[PBEsol+D3(BJ)] Ga₂S₃ in No. 167, lattice fixed to that of In₂S₃ (remark: doubtful): D(E) averaged from about 0.2 eV below to about 0.2 eV above EF = 0.036 states/eV per atom
[SevenNet-l3i5 (machine-learned potential)] ordered Hf₀.₅Ti₀.₅N in No. 59, sheared by +1.2% between the [010] and [001] axes: energy relative to the unstrained structure = 0.397 meV per atom, shearing stress (τ) = 0.988 GPa
[HSE06] cubic PbHfO3 in Pm-3m: calculated band gap = 3.53 eV; vs measured: PbHfO3 (perovskite, Pbam): band gap = 3.4 eV (optical measurement)
[PBEsol] wurtzite GaP in No. 186, ε_[0001] = -2.4%, uniaxial: average Poisson strain = 0.426 %